Volume: theory against experiment

K3VMo3O13·2H2O (C2/m)
- calculated, r²SCAN: 13.12 Å³/atom
- measured: 13.09 Å³/atom (293 K, diffraction)

La3CuO2S3 (Pnma)
- calculated, PBEsol: 18.58 Å³/atom
- calculated, r²SCAN: 19.33 Å³/atom
- calculated, vdW-DF-cx: 18.7 Å³/atom
- calculated, HSE06+D3: 18.38 Å³/atom
- calculated, rev-vdW-DF2: 19.06 Å³/atom
- calculated, PBE0: 19.26 Å³/atom
- calculated, B3LYP: 20.22 Å³/atom
- calculated, PBE: 19.42 Å³/atom
- measured: 19.20 Å³/atom (diffraction)

Sb (Fm-3m)
- calculated, revPBE: 27.8 Å³/atom
- calculated, r²SCAN: 27.16 Å³/atom
- calculated, PBEsol+SOC: 26.3 Å³/atom
- calculated, PBEsol: 26.04 Å³/atom
- calculated, LDA: 25.86 Å³/atom
- calculated, PBE: 27.43 Å³/atom
- calculated, r2SCAN+D4: 26.66 Å³/atom
- calculated, PBEsol+D3: 25.43 Å³/atom
- measured: 24.49 Å³/atom (diffraction)

Sr4Cr3O9 (P3)
- calculated, r²SCAN: 12.96 Å³/atom
- measured: 13.14 Å³/atom (diffraction)

Er2RhSi3 (P63/mmc)
- calculated, r2SCAN+rVV10: 18.32 Å³/atom
- calculated, r²SCAN: 18.45 Å³/atom
- measured: 18.42 Å³/atom (diffraction)

LuPd2Sn (Fm-3m)
- calculated, r²SCAN: 18.51 Å³/atom
- calculated, rev-vdW-DF2: 18.98 Å³/atom
- calculated, vdW-DF-cx: 18.41 Å³/atom
- calculated, PBEsol: 18.15 Å³/atom
- calculated, PBE: 19.03 Å³/atom
- calculated, HSE06: 18.67 Å³/atom
- calculated, LDA: 17.59 Å³/atom
- calculated, optPBE-vdW: 19.18 Å³/atom
- measured: 18.34 Å³/atom (diffraction)

C24H12Br2O6 (P-1)
- calculated, r2SCAN+rVV10: 11.07 Å³/atom
- measured: 11.56 Å³/atom (200 K, diffraction)

Ce(IO3)3 (P21/c)
- calculated, r²SCAN: 15.77 Å³/atom
- measured: 15.64 Å³/atom (290 K, diffraction)